Simulation summary

Formula; Symmetry; System; Theory; Remark; Result; experimental value
HgTe; Pm-3n; -; r2SCAN meta-GGA; -; net spin moment 0.00 μ_B/atom; -
Mg7Bi4Te; R-3m; -; r2SCAN+rVV10; -; formation energy -0.40 eV atom⁻¹; -
LiFePt2; Cmmm; -; r2SCAN meta-GGA; -; formation energy -0.52 eV atom⁻¹; -
BaCu2Se2; I4/mmm; -; r2SCAN+rVV10; -; "crystallographic density Dx 6.65 g/cc; signed distance to the hull of all other phases (positive above) 26 meV atom⁻¹; cohesive energy (E_coh) 4.21 eV atom⁻¹"; -
Y3Co2B2N3; I4/mmm; -; r2SCAN meta-GGA; -; formation energy -1.31 eV atom⁻¹; -
MgOsSi; I4mm; -; r2SCAN meta-GGA; -; "crystallographic density Dx 9.24 g/cc; signed distance to the hull of all other phases (positive above) 57 meV atom⁻¹; cohesive energy (E_coh) 5.13 eV atom⁻¹"; -
MgSn3; Pm-3m; -; DFT (PBE); -; "crystallographic density Dx 6.03 g/cc; signed distance to the hull of all other phases (positive above) 47 meV atom⁻¹; cohesive energy (E_coh) 2.78 eV atom⁻¹; total DOS at the Fermi energy 0.39 per eV per atom"; -
Ag2PdF6; P-3m1; -; r2SCAN meta-GGA; -; average volume per atom 12.5 Å3/atom; -
Li4TeO5; I4/m; -; r2SCANh; -; formation energy -1.89 eV atom⁻¹; -
TlFeS2; Ima2; -; r2SCAN meta-GGA; -; net spin moment 0.00 μ_B/atom; -
Ba2VO4; I4/mmm; -; PBE+U; -; average volume per atom 15.5 Å3/atom; -
Cu2ZnO4; Fd-3m; pH: 7; a Pourbaix diagram (r2SCAN, with tabulated energies of ions and oxides); -; "aqueous decomposition free energy ΔG_pbx at 1.23 V and pH 7 0.02 eV atom⁻¹; proportion of atoms other than O and H forming aqueous or gaseous species at 1.23 V and pH 7 33 %; volume ratio of oxygen-containing solid products to the parent phase at pH 7 and 1.23 V 0.6"; -
Heusler Rh2MnGe; Fm-3m; -; DFT (PBE); -; "crystallographic density Dx 9.88 g/cc; signed distance to the hull of all other phases (positive above) -18 meV atom⁻¹; cohesive energy (E_coh) 5.18 eV atom⁻¹; total DOS at the Fermi energy 0.53 per eV per atom"; -
Cs2TeO3; P321; -; DD-r2SCANH with spin-orbit coupling; -; calculated band gap 6.29 eV; -
ZrIrBe; P-62m; -; r2SCAN meta-GGA; -; formation energy -0.65 eV atom⁻¹; -
hexagonal Na3P; P63/mmc; -; HSEsol; -; formation energy -0.39 eV atom⁻¹; formation enthalpy = -32 kcal/mol (Na3As type)
RhTaO4; I41md; -; r2SCAN meta-GGA; -; formation energy -2.19 eV atom⁻¹; -
Lu2Co9Pt7; I4/mmm; -; DFT (PBEsol); -; formation energy -0.40 eV atom⁻¹; -
RbAg4Br5; I-4; -; r2SCAN+rVV10; -; "crystallographic density Dx 5.01 g/cc; signed distance to the hull of all other phases (positive above) 76 meV atom⁻¹; cohesive energy (E_coh) 2.76 eV atom⁻¹"; -
Ca2N; R-3m; -; r2SCAN meta-GGA; -; average volume per atom 24.0 Å3/atom; volume = 24.02 Å³/atom (298 K, diffraction)
double perovskite Sr2MnUO6; -; -; r2SCAN meta-GGA; the magnetic order is undecided; "largest atom-resolved magnetic moment 4.08 Bohr magnetons; magnetization 0.41 T; energy gain of the FM state over the most stable alternative spin configuration 1 meV per magnetic atom"; -
Re3MnRu; C2/m; double counting: fixed, kelvin: 600; PBEsol+DMFT at 600 K with a fixed double counting; -; proportion of states on the magnetic ions at the poorer edge of the DMFT band gap, defined as 0 if the gap is absent or set by a broad band 0.0 %; -
KTl2Ag3S3; R-3c; -; r2SCAN+rVV10; -; calculated band gap 0.79 eV; -
CsVCl3; P63/mmc; -; DFT (PBEsol); -; "bandwidth W of the frontier d states 3.07 eV; magnitude of the largest tight-binding hopping matrix element of the frontier d bands 0.617 eV; effective lattice dimensionality set by the strong intersite hopping amplitudes 1; energy spread of the frontier d-orbital levels 1.23 eV"; -